First-principles data

In experiments on LuVO4 (I41/amd), a = 7.024, c = 6.232 Å (zircon type). With vdW-DF2, we obtain for zircon-type LuVO4 (I41/amd) a lattice parameter a of 7.165 Å and a unit-cell parameter c of 6.386 Å. In the lab, BaO5Tm2Zn (Pnma) shows a = 12.255, b = 5.678, c = 7.019 Å (diffraction, on the paper's own axes). With DFT-PBEsol, we obtain for BaO5Tm2Zn (Pnma, orthorhombic) a lattice parameter a of 12.102 Å, a b of 5.609 Å and a unit-cell parameter c of 6.934 Å. When K2O2 (Cmce) is measured, a = 6.736, b = 7.001, c = 6.479 Å (diffraction, on the paper's own axes). Calculations on K2O2 (Cmce) with optB88-vdW yield a lattice parameter a of 6.741 Å, a b of 6.960 Å and a unit-cell parameter c of 6.413 Å. When GdN (Fm-3m) is measured, a = 4.999 Å (diffraction). Calculations on rock-salt gadolinium mononitride with revPBE+D3 yield a lattice parameter a of 4.926 Å. In the lab, HoB2 (P6/mmm) shows a = 3.273 Å (AlB2 type). Calculations on HoB2 (holmium diboride) (P6/mmm, hexagonal) with BEEF-vdW yield a lattice parameter a of 3.280 Å and a unit-cell parameter c of 3.834 Å. Experiment gives GaBO3 (R-3c) a = 4.566, c = 14.176 Å (100 K, diffraction). With optB86b-vdW, we obtain for calcite-type gallium orthoborate a lattice parameter a of 4.610 Å and a unit-cell parameter c of 14.254 Å. Measurements on SrSe (Fm-3m) find a = 6.24 Å (NaCl type). With RPBE, we obtain for rock-salt strontium monoselenide a lattice parameter a of 6.383 Å. Measurements on ZnGa2S4 (I-4) find a = 5.274, c = 10.44 Å (defect chalcopyrite, 298 K, structure uncertain). With vdW-DF2, we obtain for defect chalcopyrite zinc gallium sulfide a lattice parameter a of 5.477 Å and a unit-cell parameter c of 10.728 Å. As measured, Ge2MnNa2Se6 (I4/mcm) has a = 7.772, c = 19.077 Å (153 K, diffraction). Calculations on Ge2MnNa2Se6 (I4/mcm, tetragonal) with DFT-PBEsol yield a lattice parameter a of 7.719 Å and a unit-cell parameter c of 18.720 Å. Measurements on TiSi2 (Fddd) find a = 4.8, b = 8.268, c = 8.552 Å (diffraction, on the paper's own axes). Calculations on C54 titanium disilicide with rev-vdW-DF2 yield a lattice parameter a of 4.801 Å, a b of 8.251 Å and a unit-cell parameter c of 8.545 Å. Experimentally, GeP (C2/m) has a = 15.195, b = 3.634, c = 9.194 Å (single crystal, single-crystal X-ray diffraction, on the paper's own axes). Calculations on monoclinic germanium monophosphide with r2SCAN+rVV10 yield a lattice parameter a of 15.566 Å, a b of 3.632 Å, a unit-cell parameter c of 9.319 Å and a ∠(a, c) of 103.15 degrees. In the lab, MoF5 (C2/m) shows a = 9.472, b = 14.12, c = 5.086 Å (single crystal, 100 K, single-crystal XRD, on the paper's own axes). With optB86b-vdW, we obtain for MoF5 (C2/m) a lattice parameter a of 9.529 Å, a b of 14.274 Å, a unit-cell parameter c of 5.083 Å and a ∠(a, c) of 97.25 degrees. Experiment gives AlCl3 (C2/m) a = 5.914, b = 10.234, c = 6.148 Å (diffraction structure refinement, on the paper's own axes). With PBE0, we obtain for AlCl3 (aluminum trichloride) (C2/m, monoclinic) a lattice parameter a of 5.973 Å, a b of 10.345 Å, a unit-cell parameter c of 6.995 Å and a ∠(a, c) of 105.70 degrees. In the lab, Pb (Fm-3m) shows a = 4.95 Å (298 K, bulk). Calculations on face-centered cubic metallic lead with PBE+D3 yield a lattice parameter a of 4.960 Å. In experiments on ScAlO3 (Pnma), a = 5.231, b = 7.2, c = 4.936 Å (293 K, diffraction, on the paper's own axes). Calculations on scandium orthoaluminate perovskite with DFT (LDA) yield a lattice parameter a of 5.179 Å, a b of 7.122 Å and a unit-cell parameter c of 4.869 Å. When LiNiPO4 (Pnma) is measured, a = 10.02 Å (olivine, orthorhombic Pnma, Pnma setting, on the paper's own axes). With revPBE+D3, we obtain for olivine-type lithium nickel phosphate (remark: D3 may have made this false) a lattice parameter a of 10.023 Å, a b of 5.853 Å and a unit-cell parameter c of 4.682 Å.